copper arsenide Cu2As (P4/nmm, #129)
functional: r²SCAN
phonon cut-off frequency ν_max: 238 1/cm
first moment of the normalized phonon density of states: 133 1/cm
Θ_D from the first moment of the phonon DOS: 256 K
largest gap in the phonon spectrum: 0 1/cm
vibrational zero-point energy: 24.8 meV atom⁻¹
gravimetric heat capacity at constant volume (298 K): 0.356 J g⁻¹ K⁻¹

thallium scandium telluride TlScTe2 (R-3m, #166)
functional: r2SCAN+rVV10
Sc–Te nearest-neighbor distance: 2.94 Å
Tl–Te nearest-neighbor distance: 3.41 Å

ramsdellite manganese dioxide
functional: r2SCAN+U
remark: without LO-TO splitting
highest phonon wavenumber at q = 0 (without LO–TO splitting): 813 1/cm
experiment: MnO2 (lambda, delithiated spinel, Fd-3m): highest zone-centre phonon = 640 cm⁻¹ (powder, ex situ Raman mapping)

K2MoO2S2 (C2/c), electrons
functional: HSE06+SOC
Seebeck coefficient at 900 K and a carrier concentration of 1e+18 cm⁻³: -709 μV/K
Seebeck coefficient at 900 K and a carrier concentration of 1e+19 cm⁻³: -511 μV/K
Seebeck coefficient at 900 K and a carrier concentration of 1e+20 cm⁻³: -312 μV/K
Seebeck coefficient at 900 K and a carrier concentration of 1e+21 cm⁻³: -115 μV/K